Calculations on Ti₂N₂O (Cmc2₁, #36) (-1.5% uniaxial strain along [100]) with PET-OMat-S (machine-learned potential) yield an energy difference ΔE with respect to the unstrained lattice of 1.099 meV per atom and a uniaxial stress σ (positive in tension) of -1.443 GPa.

With PBEsol, we obtain for Ba₂BiTaO₆ (P4/mmm, #123) a formation energy from the elements of -2.45 eV/atom.

Calculations on MgSiN₂ (R3m, #160) with HSE06@PBE yield a calculated bandgap energy of 2.79 eV. In experiments on MgSiN2 (wurtzite-type superstructure, orthorhombic, Pna21), the band gap is 5.6 eV (powder, X-ray absorption and emission spectroscopy).

Calculations on Al₄PAs₃ (Pmm2, #25) (+0.75% biaxial strain in the (001) plane) with RPBE yield a mean atomic volume of 23.5 A^3/atom.

With PET-MAD-S 1.6 (machine-learned potential), we obtain for In₂BSb₃ (Imm2, #44) a mean atomic volume of 28.3 A^3/atom.

With PBEsol, we obtain for LaBi₂AlO₆ (R3, #146) (on the lattice of LaBi2FeO6) a calculated Eg^dir of 2.800 eV.

With rev-vdW-DF2, we obtain for Mo₄Se₇Te (Cm, #8) (+2% uniaxial strain along [001], other dimensions held) a direction-averaged hole mass mh (harmonic mean) of 1.037 mₑ, an energy difference ΔE with respect to the unstrained lattice of 4.010 meV per atom and a uniaxial stress σ (positive in tension) of 3.135 GPa.

With MACE-MPA-0 (machine-learned potential), we obtain for SbAl₃N₄ (P4̄3m, #215) a mean atomic volume of 13.0 A^3/atom.

With PBEsol, we obtain for Sc₃Al₂N₅ (C2/m, #12) (-4.5% biaxial strain in the (100) plane, other dimensions held) an energy difference ΔE with respect to the unstrained lattice of 79.87 meV per atom and an average in-plane stress (tensile positive) of -30.84 GPa.

With LDA, we obtain for Sn₃GeSi₂N₈ (Pm, #6) (remark: doubtful) a direction-averaged hole mass mh (harmonic mean) of 1.635 mₑ.

Calculations on WMoSe₄ (Pmma, #51) (+0.5% biaxial strain in the (001) plane) with HSE06@PBE yield a calculated bandgap energy of 1.24 eV. When Mo0.5W0.5Se2 (monolayer, P63/mmc) is measured, the optical gap is 1.65 eV (monolayer, 12 K, photoluminescence).

Calculations on YInN2 (R-3m) with PBEsol yield a Voigt–Reuss–Hill shear modulus of 86.08 GPa, a Young's modulus (Voigt–Reuss–Hill average) of 221.4 GPa, a C11 of 327.6 GPa, a C12 of 110.2 GPa and a C13 of 94.22 GPa.